Simulation summary

SnRu2BaO6 (P4/mmm), under an applied pressure of 8 GPa
functional: PET-OMat-S (machine-learned potential)
average volume per atom: 12.2 A^3/atom

AlCo2 (P-3m1)
functional: r2SCAN meta-GGA
enthalpy of formation: -0.34 eV atom⁻¹

ZnAl2O4 spinel (Fd-3m)
functional: WC
theoretical bandgap energy: 4.00 eV

RuCu4 (R-3m)
functional: PET-OMat-S (machine-learned potential)
lowest q = 0 optical phonon frequency ν_opt (minus sign if imaginary): 65.85 1/cm

Ti2CN (P4/mmm), under an applied pressure of 8 GPa
functional: GFN1-xTB (tight binding)
average volume per atom: 9.2 A^3/atom

Cd3Se2Te (P3m1), biaxially strained by +3% in the (0001) plane
functional: DFT-LDA
remark: without LO-TO splitting
highest optical phonon frequency at Γ: 192 1/cm

alpha-quartz SiO2, biaxially strained by +3.6% in the (0001) plane
functional: PET-OMat-S (machine-learned potential)
energy relative to the unstrained structure: 9.149 meV atom⁻¹
half-trace of the in-plane stress tensor (compression negative): 2.913 GPa

NiCo2RuSi8 (Cmmm), biaxially strained by +1% in the (001) plane
functional: PET-OMat-S (machine-learned potential)
average volume per atom: 13.7 A^3/atom

BiSbSeTe2 (R3m), biaxially strained by +1.2% in the (0001) plane
functional: PBE+D3(BJ)
lattice constant a: 4.295 angstrom
c lattice constant: 29.11 angstrom
ρ: 7.122 g/cc
average nearest-neighbor distance ⟨d_NN⟩: 3.029 angstrom
shortest Sb–X distance (X in the first shell): 3.005 angstrom
maximum distance from Sb to its first-shell neighbors: 3.022 angstrom

wurtzite CdS
functional: GGA-PBE
average volume per atom: 26.0 A^3/atom
experiment: volume 25.12 Å³/atom (diffraction)

ordered SnS0.5Se1.5 (P-3m1), (0001) biaxial strain, ε_∥ = +3%, ε_⊥ = 0
functional: MACE-MPA-0+D3(BJ) (machine-learned potential)
energy relative to the unstrained structure: 17.05 meV atom⁻¹
half-trace of the in-plane stress tensor (compression negative): 3.404 GPa

trigonal BaSi2, biaxially strained by -4.5% in the (0001) plane
functional: PET-MAD-S 1.6 (machine-learned potential)
average volume per atom: 24.0 A^3/atom
experiment: unstrained BaSi2 (P-3m1): volume 25.20 Å³/atom (diffraction)